Calculated properties

CaIn2Bi (P4/mmm), (111) surface by r²SCAN+rVV10 -> E_surf 0.57 J m-2
Li₄Ni₃Ti₃Sb₂O₁₆ (Cm, #8) by HSE -> highest zone-centre vibrational wavenumber from HSE06, excluding the LO shift 786 cm-1, HSE06-calculated scattering efficiency S of the strongest Raman band above 50 cm⁻¹ 84.4 10⁻⁹ per cm and steradian, total Raman scattering efficiency above 50 cm⁻¹ (HSE06, LO modes excluded) 801.5 10⁻⁹ per cm and steradian, HSE06 area fraction of the strongest peak in the Raman spectrum 11 %
MgAl₂GeN₄ (Pmn2₁, #31), gap: G0W0, wavelength: 365, pitch: 164, height: 292 by Meep, on r²SCAN with the gap of G₀W₀@r²SCAN -> efficiency of one zone of a flat lens at a wavelength of 365 nm 60.7 %
xenotime HoPO₄ by r²SCAN+rVV10 -> modulus of elasticity in shear 71 GPa, E-modulus 187 GPa; vs lab value: Young's modulus 170 GPa (polycrystal, 98% dense)
Zn₄Sn₂O₇(O₃) (Imm2, #44), (110) slab by r²SCAN -> E_surf 0.78 J m-2
Sc₅O₇ (C2/m, #12) by anisotropic Eliashberg theory in r²SCAN -> Tc (anisotropic Eliashberg, r2SCAN, any SOC correction included) 0.0 K
Cu₂BeSnTe₄ (I4̄2m, #121) by r²SCAN+rVV10 -> D_calc 5.97 g/cm3, E_compound − E_competing phases 24 meV/atom, crystal binding energy relative to isolated atoms 3.42 eV/atom, N(EF) 0.05 per eV per atom
SrAl₂O₄ (P2₁, #4), temperature: 600 by r²SCAN -> lattice thermal conductivity along the c axis at 600 K (BTE, r2SCAN) 1.92 W m⁻¹ K⁻¹
NaNdW2O8 (I-4) by Boltzmann equation in r²SCAN -> off-diagonal fraction κOD/κL at 300 K (BTE, r2SCAN) 14.48 %, ratio of largest to smallest principal lattice thermal conductivity at 300 K from the phonon Boltzmann equation at the r²SCAN level 1.28, lattice thermal conductivity along the least conductive direction at 300 K (r2SCAN) 1.79 W m⁻¹ K⁻¹, mean relative phonon linewidth at 300 K (BTE, r2SCAN) 3.23 %, mean κ_lat at T = 300 K obtained by solving the phonon Boltzmann equation with r2SCAN force constants 2.13 W m⁻¹ K⁻¹
Nb₃S₂ (I4/mmm, #139) by r²SCAN -> D_calc 6.28 g/cm3, E_compound − E_competing phases 67 meV/atom, crystal binding energy relative to isolated atoms 5.89 eV/atom, N(EF) 0.35 per eV per atom
Ag₂HgGeTe₄ (I4̄, #82) by HSE -> calculated E_gap 0.52 eV
CaZrGeO₅ (P1̄, #2) by HSE -> calculated Eg^dir 5.69 eV, bandgap calculated with spin–orbit coupling (SOC) 5.69 eV, D_calc 4.42 g/cm3, E_compound − E_competing phases 5 meV/atom
MgHgCd₂Se₄ (I4̄2m, #121) by HSEsol (remark: without LO-TO splitting) -> ω_max(Γ) 286 cm-1
ScZr2N3 (I4/mmm) by r²SCAN with the coupling to phonons -> electronic specific heat coefficient γ calculated with r2SCAN 5.23 mJ/(mol K²)
wurtzite CdO (P63mc) by r²SCAN -> mean atomic volume 16.2 Å³ per atom; vs lab value: CdO (Fm-3m): volume 12.94 Å³/atom (diffraction)
ZnAlAsS (R3m), temperature: 300 by Boltzmann equation in the hybrid HSE06 -> mean phonon thermal conductivity at 300 K from Boltzmann transport with the HSE06 hybrid functional 17.92 W m⁻¹ K⁻¹, HSE06-BTE phonon thermal conductivity at 300 K, minimised over all directions 17.86 W m⁻¹ K⁻¹, highest-to-lowest directional ratio of lattice thermal conductivity κl at 300 K obtained by solving the BTE with HSE06 1.00, mean frequency-normalised phonon linewidth at 300 K from HSE06 Boltzmann transport 1.00 %, wave-like tunneling fraction of κL at 300 K from the Boltzmann transport equation with HSE06 1.00 %